1. Bi2NiZn (P-3m1): vdW-DF-C09 single-crystal elastic constant C13 54.70 GPa, single-crystal elastic constant C33 122.0 GPa, single-crystal elastic constant C44 39.92 GPa, Poisson's ratio from the Hill-averaged bulk and shear moduli 0.314, polycrystalline longitudinal sound velocity 3.455 km s⁻¹, polycrystalline shear wave velocity 1.799 km s⁻¹
2. Cd2Si2P3I3 (Cm): PBE+D2 calculated band gap 0.00 eV
3. MoCrO6, 2D slab, under an in-plane biaxial strain of -1%: PET-OMAD-S (machine-learned potential) energy relative to the unstrained structure 0.947 meV atom⁻¹, average in-plane stress σ2D (+ tensile, − compressive) -0.906 N/m
4. TiRb4Se4 (P-43m), constrained to the Cs4TiSe4 lattice: HSE06 calculated band gap 3.21 eV
5. MnLa2BaO5 (I4/mcm): PBE+U highest spin moment of any atom 4.450 Bohr magnetons
6. TiMoHfN3 (Imm2): vdW-DF-C09 mean atomic volume 10.3 Å³/atom
7. In2CdAg2S5 (P3m1): optB88-vdW (remark: doubtful) density of states within about 0.4 eV of the Fermi energy 0.402 states/eV per atom
8. NbTaK2O6 (P4/mmm), at 4 GPa: HSE06@PBE calculated band gap 3.55 eV; vs experiment: KTa0.5Nb0.5O3 (alloy) at ambient pressure: band gap 3.6 eV
9. WS2, 2D slab, under an in-plane biaxial strain of +3%: GFN1-xTB (tight binding) energy relative to the unstrained structure 22.04 meV atom⁻¹, average in-plane stress σ2D (+ tensile, − compressive) 3.741 N/m
10. ordered MoS1.75Se0.25 (P3m1), at 3 GPa: GLLB-SC directional harmonic mean hole mass ⟨1/mh*⟩⁻¹ 0.800 m_e
11. SnSi2Ge3 (Imm2), (001) plane strained biaxially by +1.2%: PBE (remark: without LO-TO splitting) highest optical phonon frequency at Γ 378 cm⁻¹
12. Ba3B2N4 (P2_12_12_1), (001) plane strained biaxially by +1.6%: PBEsol mean atomic volume 19.0 Å³/atom; vs experiment: unstrained Ba3B2N4 (P212121): volume 19.25 Å³/atom (diffraction)
13. MgNi4Ge (P-6m2), at 15 GPa: PET-OMat-S (machine-learned potential) mean atomic volume 11.2 Å³/atom
14. Ti2CaBaO6 (Amm2), (001) plane strained biaxially by -1%: PBE static k value 100.8
15. full-Heusler SnRh2Mn: PET-OMat-S (machine-learned potential) mean atomic volume 15.6 Å³/atom; vs experiment: volume 15.27 Å³/atom (diffraction)
16. Mn3O4 (Fd-3m): LDA net magnetization 1.29 μ_B/atom; vs experiment: Mn3O4 (body-centred tetragonal, I41/amd): saturation moment per atom 0.264 μB
17. FeSeS (Pmn2_1), (100) plane strained biaxially by -2.4%: HSE06 calculated band gap 1.90 eV
18. ZrO2 (P42/nmc), -1.2% biaxial strain in the (001) plane: rigid-ion Morse (force field) (remark: doubtful) mean atomic volume 10.8 Å³/atom; vs experiment: unstrained ZrO2 (P42/nmc): volume 11.16 Å³/atom (diffraction)
19. Sc2O3 (R3m), +0.5% strain applied along the [1-100] axis: PBEsol unit-cell parameter a 3.397 Å, c 18.21 Å, volumetric mass density 3.791 g/cm3, mean NN distance 2.041 Å, minimum first-shell distance around Sc 1.967 Å, longest Sc bond length in the first coordination shell 2.254 Å; vs experiment: unstrained Sc2O3 (D5_3, Ia-3): density 3.89 g/cm³
20. cubic PbRbI3 (Pm-3m): PBE+D3 electron band mass 0.16 m_e
21. TiPbO3 (Amm2): PBE mean atomic volume 13.1 Å³/atom; vs experiment: TiPbO3 (P4mm): volume 12.67 Å³/atom (158 K, diffraction)
22. CoFeSr2O6 (P4/mmm): LAK density of states within about 0.2 eV of the Fermi energy 0.282 states/eV per atom, spin polarization around the Fermi energy -39.19 %, highest spin moment of any atom 3.275 Bohr magnetons
23. In5GaN6 (P31m): r2SCAN (remark: doubtful: the gap is so narrow that the bands may be inverted) electron band mass 0.04 m_e
24. Bi2MnTe4 (R-3m): vdW-DF2 highest spin moment of any atom 4.571 Bohr magnetons; vs experiment: ordered moment 4.04 μB (for Mn, 10 K, neutron powder diffraction)